Q: What does DFT (r2SCAN) give for Ti3VMoC5 (space group R3m)?
A: The cell volume per atom is 9.9 A^3/atom.

Q: What does r2SCAN+rVV10 give for K$_5$InS$_4$ (space group Pbca)?
A: The cell volume per atom is 33.0 A^3/atom.

Q: What does DFT (PBEsol) give for B$_5$CN$_4$ (space group I$\bar{4}$)?
A: The cell volume per atom is 6.0 A^3/atom.

Q: What does r2SCAN+U give for V2Mo3O14 (space group Pna21)?
A: The cell volume per atom is 14.2 A^3/atom.

Task: estimate the hybrid DFT (HSE06) result for andalusite (Al$_2$SiO$_5$).
Answer: cell volume per atom 10.7 A^3/atom
Experiment gives it a volume of 10.71 Å³/atom (295 K, diffraction).

Q: What does DFT (PBEsol) give for LiYSi (space group P6$_3$/mmc)?
A: The cell volume per atom is 19.0 A^3/atom.

Q: What does r2SCAN+rVV10 give for Bi$_3$SbS$_6$ (space group Pc)?
A: The cell volume per atom is 28.7 A^3/atom.

Task: estimate the r2SCAN+rVV10 result for InAs2O6 (space group P-31m).
Answer: cell volume per atom 11.1 A^3/atom

Q: What does hybrid DFT (HSE06) give for Cs2Pd3HfTe6 (space group R-3m)?
A: The cell volume per atom is 34.5 A^3/atom.

Task: estimate the r2SCAN+U result for NaFe2PtO4 (space group P-3m1).
Answer: cell volume per atom 11.1 A^3/atom

Task: estimate the DFT (r2SCAN) result for ordered Sn$_{0.5}$Ge$_{0.125}$Si$_{0.375}$ (space group P$\bar{4}$3m).
Answer: cell volume per atom 27.6 A^3/atom

Q: What does DFT (r2SCAN) give for Nb$_5$TcNi$_2$B$_6$ (space group Cm)?
A: The cell volume per atom is 11.0 A^3/atom.

Q: What does rev-vdW-DF2 give for 2H-MoS$_2$?
A: The cell volume per atom is 17.9 A^3/atom.
When it is measured, the volume is 17.86 Å³/atom (diffraction).

Q: What does DFT (r2SCAN) give for BC$_2$P (space group Pna2$_1$)?
A: The cell volume per atom is 8.1 A^3/atom.

Task: estimate the DFT (r2SCAN) result for ScCoB$_2$ (space group Pnma).
Answer: cell volume per atom 10.0 A^3/atom

Q: What does DFT (r2SCAN) give for SrHfS$_2$ (space group P6$_3$/mmc)?
A: The cell volume per atom is 21.1 A^3/atom.

Task: estimate the DFT (r2SCAN) result for GaGe2As (space group R3m).
Answer: cell volume per atom 22.9 A^3/atom

Task: estimate the DFT (r2SCAN) result for MgPd3O7 (space group R-3).
Answer: cell volume per atom 12.0 A^3/atom

Task: estimate the r2SCAN+rVV10 result for BSeCl (space group P6$_3$mc).
Answer: cell volume per atom 18.9 A^3/atom

Task: estimate the r2SCAN+U result for RbCuO (space group R$\bar{3}$c).
Answer: cell volume per atom 23.1 A^3/atom
In the lab, RbCuO (I4/m) shows a volume of 22.12 Å³/atom (diffraction).

Q: What does r2SCAN+rVV10 give for Rb$_2$Li$_2$Mg$_3$H$_2$F$_8$ (space group I4/mmm)?
A: The cell volume per atom is 11.7 A^3/atom.

Task: estimate the DFT (r2SCAN) result for Ta$_2$Co$_{13}$Ni$_8$B$_6$ (space group Fm$\bar{3}$m).
Answer: cell volume per atom 9.8 A^3/atom

Q: What does DFT (r2SCAN) give for La$_4$Pd$_3$ (space group I$\bar{4}$3d)?
A: The cell volume per atom is 27.8 A^3/atom.

Q: What does hybrid DFT (HSE06) give for La$_2$Be$_2$SiO$_7$ (space group P2$_1$)?
A: The cell volume per atom is 11.9 A^3/atom.